{"compound": "Bi2IrAlO6", "space_group": "P4/mmm", "method": "PBEsol+U", "D(E) averaged from about 0.2 eV below to about 0.2 eV above EF [states/eV per atom]": 0.267}
{"compound": "LiIrIn2", "space_group": "Fm-3m", "measured": "volume 16.88 Å³/atom (diffraction)", "method": "rSCAN", "mean atomic volume [Å3/atom]": 17}